Computed values

Ba2TeSe (space group P4/mmm, tetragonal) was studied in DFT-PBEsol, where its mean atomic volume equals 39 Å³ per atom.
Within DFT-PBE, Ge7C (space group P-43m, cubic) is found to have a mean atomic volume of 21 Å³ per atom.
calcite-type indium borate was studied in AM05, where its mean atomic volume equals 11 Å³ per atom. Experimentally, it has a volume of 10.36 Å³/atom (296 K, diffraction).
Hg4CdSeTe4 (space group R3m, rhombohedral) was studied in DFT-PBEsol, where its mean atomic volume equals 33 Å³ per atom.
Within DFT-PBEsol, TaNbTe4Se4 (space group P2, monoclinic) is found to have a mean atomic volume of 25 Å³ per atom.
SnGe3HfSiN8 (space group Pm, monoclinic) was studied in DFT-PBE, where its mean atomic volume equals 14 Å³ per atom.
Within MACE-MPA-0 (machine-learned potential), Ga3NAs2 (space group Imm2, orthorhombic) is found to have a mean atomic volume of 19 Å³ per atom.
Within DFT-PBE, AgCuAl2 intermetallic (space group R3m, rhombohedral) is found to have a mean atomic volume of 16 Å³ per atom.
sodium aluminate (NaAlO2) (space group P41212, tetragonal) was studied in DFT-PBEsol, where its mean atomic volume equals 13 Å³ per atom.
the magnesium zinc oxide MgZnO2 (space group P3m1, trigonal) was studied in SevenNet-0+D3(BJ) (machine-learned potential), where its mean atomic volume equals 12 Å³ per atom.
Within DFT-PBEsol, silicon carbide (SiC) (space group Imm2, orthorhombic) is found to have a mean atomic volume of 11 Å³ per atom. Measurements on SiC (27-layer polytype, R3m) find a volume of 10.34 Å³/atom (diffraction).
Sc2InGaN4 (space group I4/mmm) was studied in DFT-PBE, where its mean atomic volume equals 12 Å³ per atom.
Within r²SCAN+D3(BJ), BiSbSe2Te (space group R3m, rhombohedral) is found to have a mean atomic volume of 30 Å³ per atom.
Within PBE+D3(BJ), H4MgCdO4 (space group C2/m) is found to have a mean atomic volume of 9 Å³ per atom.
Within DFT-PBE, the palladium nickel silicide PdNiSi2 (space group Pmn21, orthorhombic) is found to have a mean atomic volume of 14 Å³ per atom.
Within DFT-r2SCAN, Zn2SnSiN4 (space group Pc, monoclinic) is found to have a mean atomic volume of 12 Å³ per atom.
Within DFT-PBE, the lithium lead nitride LiPbN (space group P42/mmc, tetragonal) is found to have a mean atomic volume of 17 Å³ per atom.
Ca3Ag3AsP2 (space group P-62c, hexagonal) was studied in DFT-PBEsol, where its mean atomic volume equals 20 Å³ per atom.
diamond cubic silicon (space group Fd-3m, cubic) was studied in Tersoff (force field), where its mean atomic volume equals 20 Å³ per atom. As measured, Si (Fd-3m) has a volume of 20.02 Å³/atom (298 K, diffraction).
Within DFT-PBE, stannous fluoride (SnF2) (space group P41212, tetragonal) is found to have a mean atomic volume of 20 Å³ per atom. In experiments on SnF2 (P212121), the volume is 18.11 Å³/atom (diffraction).
the magnesium zinc sulfide MgZn3S4 (space group P-43m, cubic) was studied in WC, where its mean atomic volume equals 20 Å³ per atom.
Within DFT-r2SCAN, body-centered tetragonal indium is found to have a mean atomic volume of 26 Å³ per atom. Measurements on it find a volume of 26.02 Å³/atom (diffraction).
SrSbSe2F (space group P4/nmm, tetragonal) was studied in PET-MAD-S 1.6+D3(BJ) (machine-learned potential), where its mean atomic volume equals 24 Å³ per atom.
Within DFT-PBE, the tantalum tungsten silicide TaW2Si6 (space group Fmmm, orthorhombic) is found to have a mean atomic volume of 14 Å³ per atom.
HfSn3Si2Ge2O16 (space group Pmm2, orthorhombic) was studied in MACE-MPA-0 (machine-learned potential), where its mean atomic volume equals 11 Å³ per atom.
GaAlAsSb (space group P3m1, trigonal) was studied in MACE-MPA-0+D3(BJ) (machine-learned potential), where its mean atomic volume equals 26 Å³ per atom.
Within r²SCAN+D3(BJ), SnSTe (space group P3m1, trigonal) is found to have a mean atomic volume of 27 Å³ per atom.
Within DFT-r2SCAN, Ba4Zr2SnPbO12 (space group I4/mmm, tetragonal) is found to have a mean atomic volume of 15 Å³ per atom.
IrSbS (space group Pmn21, orthorhombic) was studied in PET-OMat-S (machine-learned potential), where its mean atomic volume equals 20 Å³ per atom. In experiments on IrSbS (Pca21), the volume is 18.23 Å³/atom (diffraction).
ZrHf5C5N (space group Cm, monoclinic) was studied in PET-MAD-S 1.6 (machine-learned potential), where its mean atomic volume equals 12 Å³ per atom.
Within non-SCC DFTB (tight binding), α-cristobalite SiO2 (space group P41212) is found to have a mean atomic volume of 14 Å³ per atom. Measurements on it find a volume of 14.36 Å³/atom (301 K, diffraction).
Within DFT-PBE, the titanium tin oxide Ti2SnO6 (space group C222, orthorhombic) is found to have a mean atomic volume of 21 Å³ per atom.